{"compound": "AlN", "system": "P = 9 GPa", "experiment": "AlN (adamantine, P63mc) at ambient pressure: band gap = 6.2 eV (300 K)", "method": "HSEsol", "calculated smallest direct gap [eV]": 5.728}
{"compound": "InAlP2", "space_group": "R3m", "system": "-1% biaxial strain in the (0001) plane", "method": "PET-OMat-S (machine-learned potential)", "energy relative to the unstrained cell [meV/atom]": 2.173, "mean in-plane stress, positive in tension [GPa]": -1.516}
{"compound": "monoclinic ordered Zr0.4Ti0.6N", "space_group": "No. 12", "system": "(001) plane strained biaxially by -1.5%", "method": "PBE", "volume [Å³ per atom]": 10.5}
{"compound": "GaAl2B3N6", "space_group": "P3m1", "method": "AM05", "volume [Å³ per atom]": 8.3}
{"compound": "NaLiClBr", "space_group": "R3m", "system": "-0.75% uniaxial strain along [0001]", "method": "PBE", "lattice constant a [Å]": 3.958, "lattice constant c [Å]": 19.41, "density [g/cm³]": 2.748, "mean distance to the nearest neighbour [Å]": 2.741, "shortest distance from Na to its first shell of neighbours [Å]": 2.813, "longest distance from Na to its first shell of neighbours [Å]": 2.951}
{"compound": "willemite-II Si3N4", "system": "(001) plane strained biaxially by -2%", "experiment": "unstrained Si3N4 (amorphous): band gap = 5.0 eV (298 K)", "method": "PBE", "calculated band gap [eV]": 4.05}
{"compound": "rhombohedral Ti2Zr2MoC5", "space_group": "No. 160", "system": "(0001) plane strained biaxially by +1.5%", "method": "PBEsol", "strain normal to the (0001) plane [%]": -0.966}
{"compound": "orthorhombic VWC2", "space_group": "No. 25", "method": "r²SCAN", "density of states within about 0.2 eV of the Fermi level [states/eV per atom]": 0.729, "mean Fermi velocity [10⁵ m/s]": 2.990}
{"compound": "half-Heusler MnNiSb", "space_group": "F-43m", "experiment": "volume = 17.35 Å³/atom (diffraction)", "method": "r²SCAN", "volume [Å³ per atom]": 17.0}
{"compound": "zinc-blende GeC", "space_group": "F-43m", "method": "PBEsol+D3(BJ)", "energy relative to the P3m1 structure [meV/atom]": 0.34}
{"compound": "TaS2", "space_group": "Pnnm", "system": "on the lattice of RuS2", "method": "revPBE", "density of states within about 0.2 eV of the Fermi level [states/eV per atom]": 0.746}
{"compound": "trigonal InGa3Al2N6", "space_group": "No. 156", "system": "(0001) plane strained biaxially by -1.2%", "method": "PET-MAD-S 1.6 (machine-learned potential)", "volume [Å³ per atom]": 11.5}
{"compound": "Ba2ZrTiO6", "space_group": "P4/mmm", "method": "PW91", "remark": "doubtful", "hole mass (harmonic mean over directions) [m_e]": 1.212}
{"compound": "tetragonal Ga4AsPN2", "space_group": "No. 111", "method": "PET-OMAD-S (machine-learned potential)", "elastic constant C44 [GPa]": 73.95, "Poisson's ratio (Hill average)": 0.248, "Vickers hardness (empirical estimate) [GPa]": 10.08, "longitudinal speed of sound in a polycrystal [km/s]": 6.078, "transverse speed of sound in a polycrystal [km/s]": 3.517, "elastic Debye temperature [K]": 462.4}
{"compound": "hcp Rh", "method": "GFN1-xTB (tight binding)", "lowest optical phonon at the zone centre (negative if imaginary) [cm⁻¹]": 91.73}
{"compound": "trigonal GaAl2N3", "space_group": "No. 164", "method": "PET-OMat-S (machine-learned potential)", "energy of formation [eV per atom]": -0.85}